Calculated properties

| formula | space group | case | functional | result | experiment |
|---|---|---|---|---|---|
| TiO2 (titanium dioxide) | Imma, orthorhombic | - | HSE | calculated direct band gap 4.73 eV; density 2.40 g/cc; energy above the convex hull of competing phases 47 meV/atom | TiO2 (anatase, I41/amd): smallest direct gap 3.98 eV (experiment quoted from earlier work); TiO2 (rutile, P42/mnm): density 4.23 g/cm³ (from specific gravity) |
| Cs2GaBi | C2/c | - | GGA-PBE | formation energy -0.26 eV per atom | - |
| hexagonal CsNiF3 | P63/mmc | compare: structure | RPBE against the same structure | RPBE energy relative to the lower-energy structure reported for its trial -31 meV/atom | - |
| Al3 B1 C1 | P63/mmc, hexagonal | - | r²SCAN | volume 12.3 A^3/atom | - |
| PbAl2O4 (lead aluminate) | Ama2, orthorhombic | - | r2SCAN+rVV10 | formation energy -2.73 eV per atom | - |
| Cd1 K1 Tl1 | Pnma, orthorhombic | - | r²SCAN | formation energy -0.14 eV per atom | - |
| Ge2 S5 Sr1 | C2, monoclinic | - | r²SCAN | magnetic moment per atom 0.00 Bohr magnetons per atom | - |
| CrVO3 | R3c | - | r²SCAN | density 5.12 g/cc; energy above the convex hull of competing phases 10 meV/atom; total density of states (TDOS) at E_F 0.03 per eV per atom | - |